formula  space group  case  theory  remark  formation energy from the elements [eV per atom]  measured
lanthanum lead tin oxide (La2PbSnO6)  P4/mmm  -  DFT-PBEsol  -  -1.92  -
In4Sb3P  P-43m  -  AM05  -  -0.11  -
hafnium zirconium titanium silicide (Hf2ZrTiSi4)  Pm  -  DFT-PBE  doubtful: it includes the strain energy of another functional's geometry  -0.86  -
WNbSiGe  Pmm2  -  MS2  -  -0.08  -
InSbTe3  -  2D sheet  DFT-PBEsol  -  -0.15  -
Sr2MnRePb4  I-4m2  -  r2SCAN+rVV10  doubtful: it includes the strain energy of another functional's geometry  0.03  -
potassium tantalum niobium oxide (K2TaNbO6)  P4/mmm  -  DFT (LDA)  doubtful: it includes the strain energy of another functional's geometry  -2.98  -
Li2CuBi  Fm-3m  -  DFT-PBEsol  -  -0.20  -
ThCr2Si2-type Pd2BaAs2  I4/mmm  -  revTPSS  doubtful: it includes the strain energy of another functional's geometry  -0.75  -
WAl5 intermetallic  P6_322  -  WC  doubtful: it includes the strain energy of another functional's geometry  -0.16  -
HgPbSSe  Pmm2  -  DFT-PBE  -  -0.23  -
YSc2In2N5  R-3m  -  PET-OMat-S (machine-learned potential)  -  -1.01  -
Re4Se3Te5  Pm  -  DFT-PBE  doubtful: it includes the strain energy of another functional's geometry  -0.01  -
Pb2Cs2Cl3Br3  P4mm  -  PBE+SOC  doubtful: it includes the strain energy of another functional's geometry  -1.57  -
bismuth manganese oxide (BiMnO3)  R3m  -  DFT-PBE  -  -1.42  -
vanadium oxide (VO2)  Pnma  -  LAK  doubtful: it includes the strain energy of another functional's geometry  -2.71  V2O4 (P21/c): formation enthalpy = -342 kcal/mol (298 K)
GaAgSSe  Cc  -  DFT-PBE  doubtful: it includes the strain energy of another functional's geometry  -0.46  -
ruthenium cobalt silicide (RuCoSi2)  P4/mmm  -  TPSS  -  -0.58  -
tantalum tin oxide (Ta3SnO6)  P6_3/mcm  -  DFT-PBE  -  -2.18  -
Mn3Co3GaPb  P4mm  -  DFT-PBEsol  -  0.20  -
ordered Mg0.4Hg0.6S  Imm2  -  SevenNet-l3i5 (machine-learned potential)  -  -0.63  -
NaLi2Te3  P-62m  -  MACE-MPA-0 (machine-learned potential)  -  -0.72  -
titanium tungsten carbide (Ti5W3C4)  R3m  -  PET-MAD-S 1.6 (machine-learned potential)  -  -0.52  -
IrGa3 intermetallic  P4_2/mnm  -  DFT (LDA)  doubtful: it includes the strain energy of another functional's geometry  -0.34  formation enthalpy = -165 kJ/mol (298 K, direct synthesis calorimetry)